DFT results

compound  symmetry  system  method  remark  result  experiment
ZnCdGaSc3O8  R3m, no. 160  -  r2SCAN+D3(BJ)  -  elastic stiffness c33 263.0 GPa; elastic stiffness c44 53.88 GPa; isotropic Poisson ratio (VRH) 0.331; polycrystalline longitudinal sound velocity 7.049 km/s; speed of sound (shear waves, polycrystal) 3.545 km/s; θ_D from the mean sound velocity 517.7 K  -
TiPtSiGe  Pmn21, no. 31  uniaxially strained by +2% along [100]  PET-OMat-S (machine-learned potential)  -  strain-induced change in total energy 1.277 meV atom⁻¹; axial stress under uniaxial loading (tensile positive) 1.314 GPa  -
cubic perovskite KCaCl3  -  -  optB88-vdW  -  ΔE_f -2.58 eV atom⁻¹  KCaCl3 (orthorhombic, Pnma): formation enthalpy = -1244.3 kJ/mol (298 K)
Cd3HgS4  P3m1, no. 156  -  GGA-PBEsol  -  ΔE_f -0.51 eV atom⁻¹  -
Ti4CoNi3Si4  Pm  +2% biaxial strain in the (001) plane  MACE-MPA-0 (machine-learned potential)  -  strain-induced change in total energy 8.153 meV atom⁻¹; mean in-plane stress (negative in compression) 4.824 GPa  -
Ge7Sn  R3  -  DFT-LDA  -  near-Fermi-level density of states (DOS, window half-width ≈ 0.2 eV) 0.244 states/eV per atom  -
HfZrV2Si2Ge2  Pmm2, no. 25  uniaxially strained by -1.5% along [001]  GGA-PBEsol  doubtful  strain-induced change in total energy 0.684 meV atom⁻¹  -
GaSi11  Cm, no. 8  -  PET-MAD-S 1.6 (machine-learned potential)  without LO-TO splitting  ω_max(Γ) 392 cm^-1  -
NaBr2F  P4/mmm, no. 123  at 0.5 GPa  DFT-LDA  -  V/N 21.4 Å^3/atom  -
NbMoAs4  Cm, no. 8  uniaxially strained by +1.2% along [010]  r2SCAN meta-GGA  -  V/N 17.7 Å^3/atom  -
CoAg2Cu  Pmm2, no. 25  -3% (001) biaxial strain  GGA-PBEsol  -  cell parameter a 2.581 Å; unit-cell parameter b 4.303 Å; lattice parameter c 4.921 Å; ρ_calc 10.28 g/cm3; average distance from each atom to its closest neighbor 2.581 Å; smallest first-neighbour distance of cobalt 2.581 Å  -
AgIn  P4mm, no. 99  relaxed from P4mm  GGA-PBE  -  ΔE_f 0.02 eV atom⁻¹  -
AlSb  -  uniaxially strained by -3% along [001]  GW (G0W0 from PBE)  -  calculated direct gap E_g,dir 2.278 eV  unstrained AlSb (F-43m): smallest direct gap = 2.22 eV
TiPdNi2Si4  Pm, no. 6  -  DFT-LDA  -  cell parameter a 5.639 Å; unit-cell parameter b 2.954 Å; lattice parameter c 6.309 Å; ρ_calc 6.068 g/cm3; average distance from each atom to its closest neighbor 2.363 Å; lattice angle β of the conventional cell 91.01 degrees  -
NiAuAg6In4  Cm, no. 8  -  GGA-PBEsol  -  V/N 17.7 Å^3/atom  -
Mo6Co7  R-3m, no. 166  +0.8% (0001) biaxial strain  EAM (force field)  -  V/N 13.7 Å^3/atom  unstrained Mo6Co7 (R-3m): volume = 12.90 Å³/atom (diffraction)